HSE06 predicts that Na<sub>3</sub>LaO<sub>3</sub> (#221) has a calculated minimum direct band gap of 2.32 eV.

HSE06 predicts that I3Br (P-1) has a calculated minimum direct band gap of 2.33 eV and a calculated fundamental gap including spin–orbit effects of 2.01 eV.

HSE06 predicts that Zn<sub>2</sub>Sc<sub>2</sub>O<sub>5</sub> (#160) has a calculated minimum direct band gap of 4.26 eV.

HSE06 predicts that Hg2CdZnS4 (I-42m) has a calculated minimum direct band gap of 1.37 eV.

HSE06 gives orthorhombic ZnGeN<sub>2</sub> a calculated minimum direct band gap of 3.21 eV. Experiment gives it a band gap of 3.2 eV.

HSE06 gives ErBi<sub>2</sub>O<sub>4</sub>Cl (#123) (remark: 4f levels left out) a calculated minimum direct band gap of 2.79 eV.

HSE06 predicts that BePbP<sub>2</sub> (#122) has a calculated minimum direct band gap of 0.89 eV and a calculated fundamental gap including spin–orbit effects of 0.68 eV.

HSE06+D3 predicts that Cu2MgGeTe3S (Cm) has a calculated minimum direct band gap of 1.32 eV, a calculated fundamental gap including spin–orbit effects of 1.07 eV, a density of 5.36 g/cm^3 and an energy above the convex hull of competing phases of 110 meV atom⁻¹.

HSE06 predicts that Ra2HoSbO6 (Fm-3m) (remark: 4f levels left out) has a calculated minimum direct band gap of 5.21 eV.

HSE06 gives LuZnFeO<sub>4</sub> (#160) a calculated minimum direct band gap of 3.17 eV, a density of 7.01 g/cm^3 and an energy above the convex hull of competing phases of 28 meV atom⁻¹.

r²SCAN+U predicts that Ca2CrO4 (Pna21) has a calculated minimum direct band gap of 2.08 eV.

r²SCAN+D4 predicts that Au<sub>3</sub>F<sub>8</sub> (#14) has a calculated minimum direct band gap of 1.45 eV.

HSE06 gives BiCuTe<sub>2</sub> (#156) a calculated minimum direct band gap of 1.04 eV.

HSE06 gives K2SrNb2O7 (I4/mmm) a calculated minimum direct band gap of 3.44 eV.

HSE06 gives ScAgPo<sub>2</sub> (#156) a calculated minimum direct band gap of 1.20 eV and a calculated fundamental gap including spin–orbit effects of 0.12 eV.

HSE06+D3 gives chalcopyrite CuInTe<sub>2</sub> a calculated minimum direct band gap of 1.21 eV, a calculated fundamental gap including spin–orbit effects of 0.96 eV, a density of 6.21 g/cm^3 and an energy above the convex hull of competing phases of -36 meV atom⁻¹. In experiments on it, the band gap is 1.06 eV, the band gap is 0.95 eV and the density is 6.1 g/cm³ (chalcopyrite).